First-principles data

Crystal	Symmetry	System	experiment	Functional	Remark	Result
N2VW	P3m1, trigonal	-	-	PW91	-	density of states within about 0.2 eV of the Fermi level 0.809 states/eV per atom; mean Fermi velocity 2.012 10⁵ m/s
O2SnSr	P2_1/m, monoclinic	[001], [010] shear strain component = +2.25%	-	PBE	-	mean electron effective mass 0.97 electron masses
Ba3S6W	Fm-3m, cubic	P = 6 GPa	-	B3LYP	-	calculated band gap 1.02 eV
TaSe2	-	sheet	-	r2SCAN	-	density of states within about 0.2 eV of the Fermi level 0.567 states/eV per atom
EuP2Sr	P-62m, hexagonal	-	-	PBE+U	-	largest spin moment on one atom 6.720 μB
cubic CsF3Pb	Pm-3m, cubic	-	-	PBE	doubtful: it includes the strain energy of another functional's geometry	formation energy -2.49 eV per atom
O8Si3Sn	C2, monoclinic	-	-	PBEsol	-	lattice constant a 7.219 Å; lattice constant b 7.181 Å; lattice constant c 7.238 Å; density 2.929 g/cm³; mean distance to the nearest neighbour 1.651 Å; β of the conventional cell 90.40 °
Fe2O3	R-3c, rhombohedral	uniaxial strain ∥ [1-100]: +1%	-	PBE	-	mean transverse strain -0.471 %
zinc-blende BeSe	F-43m, cubic	uniaxial strain ∥ [110]: +1%	-	LDA	-	volume 16.6 Å³ per atom
PtS2	-	sheet, on the lattice of PtSe2	-	PBEsol	-	electron affinity 4.83 eV
AsMg2RbSe	I-4m2, tetragonal	-	-	PBEsol	-	volume 31.8 Å³ per atom
MgZnGe2O6	R3	on the lattice of MgZnSn2O6	-	LDA	-	mean distance to the nearest neighbour 1.974 Å; mean distance from the Ge site to its 6 nearest neighbours 1.971 Å
SSn2Te	P4/mmm, tetragonal	-	-	SCAN	-	volume 28.4 Å³ per atom
CdSe4Y2	P3m1, trigonal	P = 1.5 GPa	-	revTPSS	-	volume 32.7 Å³ per atom
BaBiInSe6Sr	F-43m, cubic	-	-	PBEsol	-	density of states within about 0.2 eV of the Fermi level 0.673 states/eV per atom
CGe3	P3m1, trigonal	-	-	PBE	-	lowest optical phonon at the zone centre (negative if imaginary) 67.77 cm⁻¹
zinc-blende BrCu	-	uniaxial strain ∥ [110]: +0.8%	-	PET-MAD-S 1.6 (machine-learned potential)	-	energy relative to the unstrained cell 0.135 meV/atom; uniaxial stress, positive in tension 0.251 GPa
O4SiTi	F-43m, cubic	-	-	WC	doubtful	hole mass (harmonic mean over directions) 1.643 m_e
Ba2GaO6Ta	P4/mmm, tetragonal	-	-	PBEsol	doubtful	calculated band gap 1.20 eV
zinc-blende CdS	F-43m, cubic	ε_biax = +1.5% in the (111) plane	unstrained CdS (sphalerite, F-43m): band gap 2.42 eV (298 K)	HSE06@PBE	-	calculated smallest direct gap 1.779 eV
Al2As4Ga3InP2	P1, triclinic	-	-	PBEsol	-	lattice constant a 6.932 Å; lattice constant b 6.932 Å; lattice constant c 6.933 Å; density 4.514 g/cm³; mean distance to the nearest neighbour 2.412 Å
AsBrNaY	R3m, rhombohedral	ε_biax = +2% in the (0001) plane	-	r2SCAN	-	energy relative to the unstrained cell 5.673 meV/atom; mean in-plane stress, positive in tension 1.623 GPa
Mn9O15Zr	Cm, monoclinic	-	-	PBE+U	-	volume 11.1 Å³ per atom
InNi2Sb	Pmn2_1, orthorhombic	uniaxial strain ∥ [010]: -1.5%	-	PBE	-	lattice constant a 3.794 Å; lattice constant b 6.060 Å; lattice constant c 5.965 Å; density 8.572 g/cm³; mean distance to the nearest neighbour 2.566 Å; shortest distance from Ni to its first shell of neighbours 2.497 Å
A15 GeNb3	-	-	-	PBEsol	-	density of states within about 0.2 eV of the Fermi level 1.339 states/eV per atom
ZnSiN2	P-6m2	-	-	LDA	-	density of states at the Fermi level 0.264 states/eV per atom; mean Fermi velocity 5.606 10⁵ m/s
BaO6Sc2Zr	R32, rhombohedral	-	-	MACE-MPA-0 (machine-learned potential)	without LO-TO splitting	highest zone-center phonon frequency 704 cm⁻¹
CaCu5-type Co5La	-	-	ordered moment 1.6 μB (for Co, 293 K, time-of-flight neutron powder diffraction)	PBEsol	-	spin polarisation near the Fermi level -80.05 %; largest spin moment on one atom 1.526 μB
WReS2Te2	P-6m2	-	-	PBE+D3(BJ)	-	density 9.619 g/cm³; mean distance to the nearest neighbour 2.566 Å; lattice constant a 3.236 Å; lattice constant c 13.12 Å; mean distance from the W site to its 6 nearest neighbours 2.428 Å
GeHgO3	R32, rhombohedral	P = 3 GPa	-	LDA	-	volume 11.2 Å³ per atom
F2O2W	Pmc2_1, orthorhombic	ε_biax = +2% in the (100) plane	-	LDA	-	hole mass (harmonic mean over directions) 1.727 m_e; energy relative to the unstrained cell 9.706 meV/atom; mean in-plane stress, positive in tension 3.877 GPa
CrN3NbTi	P-3m1, trigonal	uniaxial strain ∥ [0001]: +3.6%	-	PBEsol	-	density of states within about 0.4 eV of the Fermi level 0.503 states/eV per atom; spin polarisation near the Fermi level 12.11 %; largest spin moment on one atom 2.242 μB; uniaxial stress, positive in tension 9.410 GPa